{"compound": "Li4Ni3ScO8", "space_group": "No. 166", "method": "DFT-HSE06", "band gap by HSE06 [eV]": 1.61}
{"compound": "Mn2GeO4", "space_group": "I-4", "method": "r2SCAN+U", "formation energy [eV per atom]": -1.93}
{"compound": "Cu(IO3)2", "space_group": "No. 11", "method": "r2SCAN+rVV10", "remark": "the magnetic order is undecided", "largest atomic moment [μB]": 0.69, "magnetisation [T]": 0.09, "lead of parallel spins over the best other order [meV per magnetic atom]": 0.0}
{"compound": "SrMnO3", "space_group": "No. 62", "method": "r2SCAN+U", "largest atomic moment [μB]": 2.54, "magnetisation [T]": 0.00, "lead of parallel spins over the best other order [meV per magnetic atom]": -93, "lab value": "SrMnO3 (Pm-3m): ordered moment 2.6 μB (for Mn, 77 K, neutron diffraction)"}